Benchmark for C4H4N2 (P21/c)

Volume: calculated: r2SCAN+rVV10 9.49 Å³/atom | lab: 10.62 Å³/atom (310 K, diffraction); 10.53 Å³/atom (305 K, diffraction)